trigonal In₄SSe₃ (P3m1), ordered, space group P3m1, 0% unlike pairs by DFT (LDA) (remark: doubtful: it includes the strain energy of another functional's geometry) -> E_rel (reference: P3m1 ordering, 17% unlike pairs) -0.270 meV atom⁻¹
cubic MgO₈Sc₄Zn (F4̄3m) by DFT (PBE) -> harmonic average of the effective mass of holes over crystal directions 1.095 mₑ
orthorhombic Ag₅CuSn₂ (Pmm2) by DFT (PBEsol) -> cell length a 4.712 Å, lattice parameter b 5.822 Å, cell length c 5.099 Å, volumetric mass density 9.974 g/cm^3, avg. NN distance r_NN 2.865 Å, shortest Ag nearest-neighbour distance 2.835 Å
trigonal Ge₃Sn (P3m1), strained +1.5% in shear between [11̄00] and [112̄0] by PET-MAD-S 1.6 (machine-learned potential) -> lowest ω_opt(Γ) (< 0 if imaginary) 39.32 cm-1
trigonal InN₃Sc₂ (P3̄m1) by DFT (PBE) -> VRH shear modulus G 114.6 GPa, Hill-averaged Young's modulus 285.2 GPa, C11 372.8 GPa, C12 103.3 GPa, C13 89.51 GPa
rhombohedral Ni₂PdPt (R3̄m) by EAM (force field) -> mean atomic volume 12.9 Å^3/atom
orthorhombic CO₄Si (C222₁), -3.6% uniaxial deformation along [001] by PBE+D3 -> harmonic average of the effective mass of holes over crystal directions 1.892 mₑ
Si3Ge2Sn (Imm2), -2.4% uniaxial strain along [100] by GFN1-xTB (tight binding) -> mean atomic volume 24.0 Å^3/atom
Pb3CdSeTe3 (Pmmm), -2.4% uniaxial strain along [010] by DFT (PBEsol) (remark: without LO-TO splitting) -> highest phonon wavenumber at q = 0 (without LO–TO splitting) 123 cm-1
rhombohedral Al₄GaN₅ (R3m), (0001) biaxial strain, ε_∥ = +1.6%, ε_⊥ = 0 by DFT (PBEsol) -> avg. NN distance r_NN 1.911 Å, shortest Ga nearest-neighbour distance 1.947 Å, longest Ga–neighbour distance in the first coordination sphere 1.967 Å
orthorhombic Hf₂InKSe₆ (Amm2) by DFT (PBEsol) -> formation energy -0.86 eV atom⁻¹
orthorhombic HfNb₂O₈Ti (Cmm2) by LAK (remark: doubtful: it includes the strain energy of another functional's geometry) -> formation energy -3.14 eV atom⁻¹
monoclinic PtSe₈Sn₂Zr (C2/m), strained +3% in shear between [001] and [010] by PET-OMat-S (machine-learned potential) -> E(ε) − E(0) 0.967 meV atom⁻¹, σ_shear 0.399 GPa
rhombohedral BGaNSb (R3m), under 6 GPa by DFT (PBEsol) -> mean atomic volume 14.3 Å^3/atom
tetragonal In₂N₅Sc₃ (I4/mmm) by PET-OMat-S (machine-learned potential) -> formation energy -1.05 eV atom⁻¹
orthorhombic AgCoSbSn (Pmn2₁) by DFT (LDA) -> density of states within about 0.2 eV of the Fermi energy 0.681 states/eV per atom, spin polarization P close to the Fermi level -8.20 %, maximum site-projected spin moment 0.121 Bohr magnetons
tetragonal Ga₆NbTa (P4/mmm), biaxially strained by -1.5% in the (001) plane by DFT (PBEsol) -> mean atomic volume 15.2 Å^3/atom
orthorhombic HfO₄Ti (Pmn2₁), biaxially strained by +0.75% in the (001) plane by DFT (PBE) -> mean atomic volume 18.9 Å^3/atom
tetragonal AsNbO₅ (P4/nmm), -2% uniaxial deformation along [110] by DFT (PBE) -> mean atomic volume 13.5 Å^3/atom
trigonal AlN₃ScY (P3m1) by PET-MAD-S 1.6 (machine-learned potential) -> mean atomic volume 11.4 Å^3/atom
calcite-type VBO3 (R-3c), spins ferromagnetic by DFT (PBE) -> mean atomic volume 9.1 Å^3/atom; vs expt.: VBO3 (R-3c): volume 8.64 Å³/atom (diffraction)
tetragonal Ba₂HfO₆Pb (P4/mmm) by r²SCAN+rVV10 (remark: doubtful) -> harmonic average of the effective mass of holes over crystal directions 1.226 mₑ
PtPd3Si4 (P4mm) by DFT (r2SCAN) -> formation energy -0.49 eV atom⁻¹
orthorhombic NiPdPt₂ (Pmmm), with the lattice vectors of CoPt₂Ni by DFT (PBEsol) -> net magnetization 0.30 μB/atom
rhombohedral CNZr₂ (R3̄m), biaxially strained by +0.5% in the (0001) plane by DFT (PBEsol) -> cell length a 3.280 Å, cell length c 15.95 Å, volumetric mass density 6.989 g/cm^3, avg. NN distance r_NN 2.311 Å, shortest N nearest-neighbour distance 2.319 Å, longest N–neighbour distance in the first coordination sphere 2.319 Å
monoclinic Ru₅Ta₃W₂ (P2/m), under 8 GPa by DFT (PBE) -> density of states within about 0.2 eV of the Fermi energy 0.613 states/eV per atom
monoclinic Ge₃N₈Sn₃ (C2), uniaxially strained by +1% along [100], zero transverse strain by DFT (PBE) (remark: doubtful) -> harmonic average of the effective mass of holes over crystal directions 1.573 mₑ
orthorhombic LuNi₄O₇Sr (Cmc2₁) by PBE+U -> maximum site-projected spin moment 2.050 Bohr magnetons
tetragonal BaO₆PbZr₂ (P4/mmm), biaxially strained by +1% in the (001) plane by DFT (LDA) (remark: doubtful) -> harmonic average of the effective mass of holes over crystal directions 1.481 mₑ
rhombohedral F₄LaRb (R3̄m), biaxially strained by +0.8% in the (0001) plane by DFT (LDA) -> mean atomic volume 17.8 Å^3/atom; vs expt.: unstrained F4LaRb (Pnma): volume 16.84 Å³/atom (295 K, diffraction)
rhombohedral CaCdLi₄Sn₂ (R3̄m), with the lattice vectors of Li₄CaCdGe₂ by revPBE -> density of states within about 0.2 eV of the Fermi energy 0.214 states/eV per atom
cubic MnNi₂O₄ (Fd3̄m) by SevenNet-l3i5 (machine-learned potential) (remark: not the ground state) -> mean atomic volume 10.4 Å^3/atom